First-principles data

| Crystal | Space group | Case | Method | Result | observed |
|---|---|---|---|---|---|
| Al2O3: the α-Al2O3(0001) surface with 1 O and 3 H added, structure 4775a2 | - | - | Our DFT code (PBEsol) | E_rel (start = 0) -0.99 eV | - |
| CsTa3SnSb4 | P6/mmm | - | r2SCAN+rVV10 | density 8.06 g/cm3; ΔE vs. competing phases -6 meV atom⁻¹; E_coh 4.80 eV atom⁻¹; total density of states (TDOS) at E_F 0.21 per eV per atom | - |
| Hg in 1000 nm of Ga20In16N36, doped to 3e16 cm⁻³ | - | - | VASP (HSE06 on PBE+U geometries) | OCV 1.41 V | - |
| ordered AgI0.5Cl0.5 | #166 | - | r2SCAN+rVV10 | density 6.47 g/cm3; ΔE vs. competing phases 24 meV atom⁻¹; E_coh 2.72 eV atom⁻¹ | - |
| KW2As2 | #139 | - | r²SCAN | net magnetic moment μ 0.00 μB/atom | - |
| LiRe2Al2 | #139 | (001) facet | r2SCAN+rVV10 | surface energy per unit area 1.29 J/m2 | - |
| CaNiGe3 | #107 | - | r2SCAN+rVV10 | net magnetic moment μ 0.00 μB/atom | - |
| Pd4P | #97 | - | r²SCAN | density 10.12 g/cm3; ΔE vs. competing phases 44 meV atom⁻¹; E_coh 4.34 eV atom⁻¹; total density of states (TDOS) at E_F 0.57 per eV per atom | Pd4P (amorphous): density = 10.22 g/cm³ |
| Y2RhSi3 | #191 | - | r²SCAN | specific surface energy of the easiest face in its most favourable termination 1.31 J/m2 | - |
| LuOsGa3 | #221 | interstitial H atom | r²SCAN | interstitial hydrogen binding energy -0.38 eV; lattice volume expansion due to a single hydrogen interstitial 4.0 Å³; change in total magnetization of the cell upon insertion of one H atom 0.00 Bohr magnetons | - |
| SnSiS3 | #15 | - | r2SCAN+rVV10 | formation energy per atom -0.55 eV atom⁻¹ | - |
| CsSn2BrCl4 | #140 | - | the study of doping limits (r2SCAN+rVV10, against HSE06's band edges) | n-type doping limit below the conduction band minimum 0.89 eV | - |
| YZnAsO | #129 | - | r²SCAN | net magnetic moment μ 0.00 μB/atom | - |
| BaIn2GeTe6 | I422 | (100) surface | r2SCAN+rVV10 | E_vac − E_VBM 5.29 eV | - |
| Ra2FeNbO6 | #186 | - | r²SCAN | density 7.84 g/cm3; ΔE vs. competing phases 26 meV atom⁻¹; E_coh 5.84 eV atom⁻¹ | - |
| YRh3B2 | #191 | - | r2SCAN+rVV10 | density 8.94 g/cm3; E_coh 6.51 eV atom⁻¹; total density of states (TDOS) at E_F 0.36 per eV per atom | - |
| KCl3 | Pbca | - | r²SCAN | r2SCAN high-frequency relative permittivity 3.01 | - |
| La3Sc | #221 | (111) facet | GGA-PBE | work function φ 3.15 eV | - |
| Si–O–Si dimer capped by H2N– on the left and –CH3 on the right | - | - | VASP (PBE, half hole) | N 1s chemical shift 0.09 eV; Si 2p CLS (left atom) 1.46 eV | - |
| Rb2Cd2O3 | #14 | - | r2SCAN+rVV10 | formation energy per atom -1.30 eV atom⁻¹ | - |
| Sr3NiRh | #160 | - | r2SCAN+rVV10 | density 4.03 g/cm3; E_coh 3.43 eV atom⁻¹; total density of states (TDOS) at E_F 1.06 per eV per atom | - |
| PdCu3 | #225 | - | GGA-PBE | average volume per atom 12.9 Å3/atom | PdCu3 (P4/mmm): volume = 12.50 Å³/atom (diffraction) |
| BaPH | #11 | - | r2SCAN+rVV10 | density 3.83 g/cm3; ΔE vs. competing phases -63 meV atom⁻¹; E_coh 3.62 eV atom⁻¹ | - |
| Si: silicon with 1 Cu, 1 Si and 2 H added, in charge state +1, structure 6b4720 | - | - | Our DFT code (PBEsol) | E_rel (start = 0) -0.77 eV | - |
| SbOF3 | #36 | - | HSE06+D3 | calculated energy gap 4.58 eV | - |
| bismuth sulfide chloride | #11 | - | HSE | calculated E_g (direct) 2.34 eV | BiSCl (Pnma): band gap = 1.89 eV (experimental value quoted from Springer Materials) |
| hafnium germanate | #141 | - | r²SCAN | average volume per atom 11.6 Å3/atom | HfGeO4 (I41/a): volume = 10.34 Å³/atom (diffraction) |
| LiAgF6 | #163 | (0001) facet | r2SCAN+rVV10 | ionisation potential from a semi-local functional 10.58 eV; electron affinity at the semilocal level 8.57 eV | - |
| Ag(0.15% In) with Σ5(310) grain boundaries and 25 nm grain size | - | - | GGA-PBE | energy change on segregation -0.320 eV | - |
| LuRh3B | #221 | (110) facet | GGA-PBE | surface energy per unit area 2.15 J/m2 | - |
| arsenolite (As4O6) | Fd-3m | - | r²SCAN | calculated energy gap 4.56 eV | band gap = 4.0 eV (senarmontite type) |
| Si2O3S | Ima2 | - | r2SCAN+rVV10 | self-trapped hole (STH) binding energy 0.77 eV; self-trapped hole level depth 1.67 eV | - |